DFT results

Q: What does r2SCAN meta-GGA give for a neutral B-on-P antisite in GaBPAs [R3m] (28-atom cell, from the pure elements) (remark: doubtful: it includes the strain energy of another functional's geometry)?
A: The formation energy is 2.24 eV.

Task: estimate the HSE06 hybrid DFT result for triclinic Ga₁₀AlInP₁₀As₂ [P1, No. 1].
Answer: calculated widest gap near the Fermi level 1.202 eV and calculated gap between filled and empty levels 1.202 eV

Task: estimate the WC result for the (010) surface of Ge2N2O [Cmc21] (8.8 Å film).
Answer: ionization energy 6.55 eV

Task: estimate the DFT (PBEsol) result for a monoclinic Na₃HF₂(1 0 0) slab [C2/m, No. 12] (film thickness 5.0 Å).
Answer: ionization energy 4.26 eV

Task: estimate the HSE03 result for orthorhombic BaSrTiSnO₆ [Pmmm, No. 47].
Answer: calculated band gap 4.00 eV

Task: estimate the r2SCAN meta-GGA result for an aluminum atom occupying a tin lattice site in LiNbO3-type zinc tin trioxide (site fraction 1/8).
Answer: net spin moment of the cell 1 μB and largest spin moment on one atom 0.095 μB

Q: What does PET-MAD-S 1.6 (machine-learned potential) give for a platinum atom occupying an iridium lattice site in tetragonal LaIrIn₅ [P4/mmm, No. 123] (site fraction 1/4)?
A: The substitution energy is -0.53 eV.

Task: estimate the DFT (PBEsol) result for a tetragonal PdNiSi₂(1 1 0) slab [P4mm, No. 99] (film thickness 6.8 Å).
Answer: work function 4.86 eV

Task: estimate the MACE-MPA-0 (machine-learned potential) result for a tetragonal CuAl₄(0 0 1) slab [I4/m, No. 87] (film thickness 7.9 Å).
Answer: surface energy 0.86 J/m2

Q: What does DFT (PBEsol) give for monoclinic Cu₄InGa₃O₈ [P2/m, No. 10]?
A: The bulk modulus is 157 GPa.

Task: estimate the DFT (PBE) result for a monoclinic Na₂Au₂PbGe(0 1 0) slab [Cm, No. 8] (film thickness 9.3 Å).
Answer: surface energy 0.48 J/m2

Task: estimate the PBE+D3(BJ) result for monoclinic NbSeSBr₂ [Cm, No. 8].
Answer: volume 24.5 Å³/atom

Q: What does DFT (PBE) give for a 2D sheet of monoclinic ordered GeS₀.₅Se₀.₅ [P2₁/m, No. 11] (2-layer)?
A: The electron affinity is 3.47 eV.

Q: What does DFT (PBE) give for a monoclinic Si₂GeN₄(0 1 0) slab [P2₁/m, No. 11] (film thickness 5.9 Å)?
A: The ionization energy is 6.11 eV.

Q: What does DFT (PBE) give for an orthorhombic TiSiGe(1 1 0) slab [F222, No. 22] (film thickness 4.3 Å)?
A: The calculated band gap is 0.00 eV.

Q: What does SevenNet-l3i5 (machine-learned potential) give for hexagonal Ti₃Se₄ [P6₃/m, No. 176]?
A: The formation energy is -1.24 eV/atom.

Q: What does PET-OMat-S (machine-learned potential) give for Cd substituting for Ga (next to 1 As and 3 P) in Ga3PAsSb [P3m1] (1 in 12)?
A: The substitution energy is 0.43 eV.

Q: What does DFT (PBE) give for hexagonal close-packed osmium (ε_biaxial = +1.5%, strain plane (0001))?
A: The density of states within about 0.4 eV of the Fermi level is 0.587 states/eV per atom.

Q: What does rSCAN give for a bromine atom occupying an oxygen lattice site in hexagonal titanium(IV) oxide [P6₂22, No. 180] (16.7% Br substitution)?
A: The net spin moment of the cell is 1 μB and the largest spin moment on one atom is 0.315 μB.

Task: estimate the DFT (PBE) result for the (11-20) surface of CuPt-ordered GaAlAs2 [R3m] (4.1 Å film).
Answer: ionization energy 5.44 eV

Task: estimate the r2SCAN meta-GGA result for TaPt3 [Pmmn].
Answer: density of states within about 0.2 eV of the Fermi level 0.510 states/eV per atom

Q: What does PBE+D3(BJ) give for a 2D sheet of beta-gallium monosulfide [P6₃/mmc, No. 194] (2-layer)?
A: The ionization energy is 6.00 eV.
When GaS (P63/mmc) is measured, the ionisation energy is 6.5 eV (ultraviolet photoemission in ultrahigh vacuum).

Q: What does PBEsol+D3(BJ) give for a sheet of Hg3AsSe3SI [P63mc] (3 layers)?
A: The mean electron effective mass is 0.22 m_e.

Q: What does PET-OMAD-S (machine-learned potential) give for a chalcopyrite CGSe(1 1 0) slab (film thickness 3.9 Å)?
A: The surface energy is 0.35 J/m2.